Measurements on Ga0.6In0.4As (alloy, F-43m) find a band gap of 0.9 eV (polycrystal, direct, n-type, extrapolated to 0 K, optical absorption).
Task: estimate the r2SCAN result for Ga3In2As5 [#5].
Answer: calculated band gap 0.60 eV

Task: estimate the MS2 result for Ag5Sr [#191].
Answer: calculated band gap 0.00 eV

Q: What does LDA give for InAl2N3 [#164]?
A: The calculated band gap is 2.37 eV.

Experimentally, unstrained Se (hexagonal, P3121) has a band gap of 1.74 eV (300 K, direct).
Task: estimate the LDA result for trigonal Se [#154] ([11-20] axis strained uniaxially by -1.5%) (remark: doubtful: it relaxed to a cell whose proportions differ from the given one's by over 8%).
Answer: calculated band gap 0.11 eV

As measured, BaS2 (C2/c) has a band gap of 2.72 eV (nanostructure, diffuse reflectance).
Task: estimate the HSE06@PBE result for BaS2 [#15] (biaxial ε∥ = +1%, (001) plane).
Answer: calculated band gap 2.62 eV

Task: estimate the optB86b-vdW result for Sn2S3Se [Imm2] (-0.75% biaxial strain in the (001) plane).
Answer: calculated band gap 0.63 eV

Q: What does LDA give for CSi5 [#12]?
A: The calculated band gap is 0.00 eV.

Q: What does PBE give for perovskite ZnKF3?
A: The calculated band gap is 3.67 eV.

In the lab, ZnO (F-43m) shows a band gap of 3.27 eV (zinc blende).
Task: estimate the GW (G0W0@PBE) result for ZnO [#216].
Answer: calculated band gap 1.67 eV

Q: What does LDA give for GaHgSe2Br [#10]?
A: The calculated band gap is 0.00 eV.

Q: What does HSEsol give for Ca2TlTaO6 [P4/mmm]?
A: The calculated band gap is 1.04 eV.

Q: What does PBEsol give for Sn3CuZr5 [#193] ([11-20] axis strained uniaxially by -1%)?
A: The calculated band gap is 0.00 eV.

Task: estimate the PBEsol result for Ni5Pt3Ge3Si5 [#6] (+1.5% biaxial strain parallel to (001), zero out-of-plane strain).
Answer: calculated band gap 0.00 eV

Task: estimate the HSE03 result for AlLuSc2O6 [#187].
Answer: calculated band gap 5.01 eV

Q: What does PBE0@PBE give for Al2Ga4PAs5 [#8] (biaxial ε∥ = +3%, (100) plane)?
A: The calculated band gap is 1.78 eV.

Task: estimate the GLLB-SC result for Sn3TiS7Te [#160].
Answer: calculated band gap 0.42 eV

Measurements on Li3N (P6/mmm) find a band gap of 2.2 eV (300 K).
Q: What does HSE06 give for Li3N [#191]?
A: The calculated band gap is 1.96 eV.

Task: estimate the PBE result for SnIn2S2Te2 [I-4m2].
Answer: calculated band gap 0.00 eV

Task: estimate the GW (G0W0@PBE) result for Zr2ScAuO6 [#25].
Answer: calculated band gap 2.69 eV

Q: What does PBEsol give for ScAgPBr [#160]?
A: The calculated band gap is 1.43 eV.

Q: What does LAK give for Ti2HfSiO8 [#47] (at a pressure of 5 GPa)?
A: The calculated band gap is 1.79 eV.

In the lab, AlN (P63mc) shows a band gap of 6.2 eV (2H, direct).
Task: estimate the PBE result for AlN.
Answer: calculated band gap 4.27 eV

Task: estimate the PBE result for LiHf [#187].
Answer: calculated band gap 0.00 eV

Q: What does HSE06@PBE give for GaAl4As5 [Imm2] (+0.5% uniaxial strain along [001])?
A: The calculated band gap is 2.01 eV.

Q: What does PBEsol give for Ag4ScMg3 [#229]?
A: The calculated band gap is 0.00 eV.

Experimentally, InTe (tetragonal TlSe-type, I4/mcm) has a band gap of 0.4 eV (77 K, scanning tunnelling spectroscopy).
Q: What does HSE06@PBE give for InTe [#160]?
A: The calculated band gap is 0.66 eV.

Task: estimate the HSE06@PBE result for ZnCd2CaO4 [#6].
Answer: calculated band gap 2.01 eV

Task: estimate the vdW-DF result for In2PBi [#160] ([11-20] axis strained uniaxially by -0.8%).
Answer: calculated band gap 0.00 eV

Experiment gives NbAgO3 (phase not stated) a band gap of 2.7 eV.
Q: What does PBE give for NbAgO3 [#221]?
A: The calculated band gap is 1.40 eV.

Task: estimate the PBE0 result for β-P4S5 ([001] axis strained uniaxially by +1.5%).
Answer: calculated band gap 4.07 eV

Q: What does optB88-vdW give for NbTaAg2O6 [#148] ([0001] axis strained uniaxially by +1%)?
A: The calculated band gap is 1.36 eV.

Q: What does PBEsol give for AlB3N3P [#8] (+3% biaxial strain parallel to (001), zero out-of-plane strain)?
A: The calculated band gap is 0.93 eV.